With PET-MAD-S 1.6 (machine-learned potential), we obtain for TaZrTi2Si4 (space group Pmmm) an average volume per atom of 16 Å³ per atom.

Calculations on zinc tetraphosphide (space group P2_1/c) with revTPSS (remark: doubtful: the gap is so narrow that the bands may be crossed or inverted) yield a calculated lowest direct band-gap energy E_dir of 0.326 eV.

Calculations on silicon(IV) oxide (space group P4_12_12) (P = 6 GPa) with non-SCC DFTB (tight binding) yield an enthalpy relative to the I4/mmm phase of -198.6 meV atom⁻¹.

With PBE, we obtain for RuCo2NiSi8 (space group R3m) a length of lattice vector a of 3.808 angstrom, a cell length c of 38.67 angstrom, a crystal density of 5.153 g/cm³, a mean nearest-neighbor separation of 2.317 angstrom, a shortest bond length from Ru to its first coordination sphere of 2.404 angstrom and a d_max from Ru to its first coordination shell of 2.566 angstrom.

Calculations on WVSe4 (space group P2_1/c) (FM state) with PBE yield a net magnetic moment μ of 0.3 μ_B/atom.

With r²SCAN, we obtain for elemental bismuth (space group P4/nmm) (P = 3 GPa) an average volume per atom of 33 Å³ per atom. Experiment gives Bi (R-3m) at ambient pressure a volume of 35.38 Å³/atom (diffraction).

With PBEsol, we obtain for Cs2PdI6 (space group I4/mmm) (+1% biaxial strain parallel to (001)) (remark: doubtful: the gap is so narrow that the bands may be inverted) a directionally averaged hole effective mass (harmonic mean) of 1.022 m0.

Calculations on InAlBi2 (space group Pmmm) with PBEsol yield a near-Fermi-level density of states (DOS, window half-width ≈ 0.2 eV) of 0.446 states/eV per atom and a mean magnitude of the group velocity on the Fermi surface of 9.682 10⁵ m/s.

Calculations on Zn2GeSiN4 (space group P2_1) (+6.75% [001]/[010] shear strain) with PBEsol yield a conduction-band effective mass of 0.26 m0.

Calculations on BiCr2SbO6 (space group R3) with PBE+U yield a net magnetic moment μ of 0.6 μ_B/atom.

With PBE, we obtain for ZnCdSe2 (space group P3m1) (+3.6% biaxial strain in the (0001) plane) a perpendicular strain ε⊥ along the (0001) normal of -2.387 %.

With PBEsol, we obtain for InGa3O6 (space group R3) ((0001) biaxial strain, ε∥ = -2.4%, ε⊥ = 0) a mean nearest-neighbor separation of 1.924 angstrom, a shortest bond length from O to its first coordination sphere of 1.898 angstrom and a d_max from O to its first coordination shell of 2.241 angstrom.

With PBE, we obtain for Bi2P2Se3 (space group R-3m) a near-Fermi-level density of states (DOS, window half-width ≈ 0.2 eV) of 0.268 states/eV per atom.

Calculations on Se (space group Pm-3m) with r2SCAN+rVV10 yield a compression modulus of 82 GPa. As measured, Se (P3121) has a bulk modulus of 7.9 GPa (298 K, isothermal, crystalline).

With SevenNet-l3i5 (machine-learned potential), we obtain for bcc Fe (space group Im-3m) a Voigt–Reuss–Hill shear modulus of 56.67 GPa, an isotropic Young's modulus in the Voigt–Reuss–Hill (VRH) scheme of 143.7 GPa, a single-crystal elastic constant C11 of 134.7 GPa, a single-crystal elastic constant C12 of 87.28 GPa and a single-crystal elastic constant C44 of 100.2 GPa. In experiments on Fe (Im-3m), the shear modulus is 81.6 GPa (293 K, soft), the Young's modulus is 210 GPa (99% Fe), the C11 is 237 GPa (α, bcc, single crystal, 298 K), the C12 is 136 GPa (bcc, single crystal, 300 K, adiabatic) and the C44 is 116.5 GPa (bcc, single crystal, 298 K).

Calculations on Ba2ZrTiO6 (space group P4/mmm) (P = 8 GPa) with PBEsol yield a dilatation ΔV/V of -4.225 %.

Calculations on AlB2N3 (space group Cmcm) (at 4 GPa) with r2SCAN+rVV10 yield a calculated lowest direct band-gap energy E_dir of 3.275 eV.

With PBEsol, we obtain for Ag2NiSn (space group Pm) (+1.2% biaxial strain parallel to (001)) a near-Fermi-level density of states (DOS, window half-width ≈ 0.2 eV) of 0.400 states/eV per atom, a strain energy Es of 2.352 meV atom⁻¹ and an average in-plane stress (σxx + σyy)/2 (tensile > 0) of 1.846 GPa.

With PET-OMat-S (machine-learned potential), we obtain for Cd7ZnSe8 (space group P3m1) a compression modulus of 46 GPa.

With rev-vdW-DF2, we obtain for MoZrSe4 (space group P-6m2) (+1% biaxial strain parallel to (0001)) a strain energy Es of 2.350 meV atom⁻¹ and an average in-plane stress (σxx + σyy)/2 (tensile > 0) of 1.694 GPa.

Calculations on Ga3AsP2O12 (space group C2) with HSE06@PBE yield a calculated bandgap energy of 5.9 eV.

Calculations on tetrataenite (NiFe) with PBE yield a near-Fermi-level density of states (DOS, window half-width ≈ 0.2 eV) of 0.619 states/eV per atom, a mean magnitude of the group velocity on the Fermi surface of 4.705 10⁵ m/s, a spin polarization near EF of -35.26 % and a largest local spin magnetic moment μ_spin of 2.627 μ_B. As measured, NiFe (alloy, Fm-3m) has an ordered moment of 2.6 μB (for Fe, neutron diffuse scattering).

With PBEsol, we obtain for FeCoPtNi (space group Pmmm) a formation energy from the elements of -0.1 eV per atom.

Calculations on NaNbO3 (space group Amm2) with PBE0@PBE yield a calculated bandgap energy of 4.6 eV. Experiment gives NaNbO3 (orthorhombic perovskite, Pbcm) a band gap of 3.45 eV.

Calculations on Sn3SiO8 (space group C2/m) with rigid-ion Morse (force field) yield an average volume per atom of 11 Å³ per atom.

Calculations on TaSbO5 (space group P2/m) with mBJ yield a conduction-band effective mass of 0.49 m0.

Calculations on Ga3YN4 (space group Cm) with PBE yield a lowest optical-branch frequency at the BZ center (negative for an imaginary mode) of 102.8 1/cm, an average high-frequency dielectric constant of 6.798 and a static refractive index n(0) averaged over directions of 2.607.

Calculations on CsCl-type ruthenium monoaluminide (uniaxial [110] strain of +1.2%) with PBE yield a lowest optical-branch frequency at the BZ center (negative for an imaginary mode) of 295.5 1/cm.

With vdW-DF-cx, we obtain for Ti2NbMoSi4 (space group Pmm2) a near-Fermi-level density of states (DOS, window half-width ≈ 0.2 eV) of 0.492 states/eV per atom.

With PBEsol, we obtain for CsRbSnI6 (space group F-43m) (uniaxial [111] strain of +2.25%) a strain energy Es of 1.140 meV atom⁻¹ and a uniaxial tensile stress (negative in compression) of 0.383 GPa.

With revPBE, we obtain for MnRu6Al (space group P4/mmm) (on the lattice of MnNi6Al) a net magnetic moment μ of 0.1 μ_B/atom.

With r²SCAN, we obtain for ScGaO3 (space group Pm-3m) a compression modulus of 209 GPa.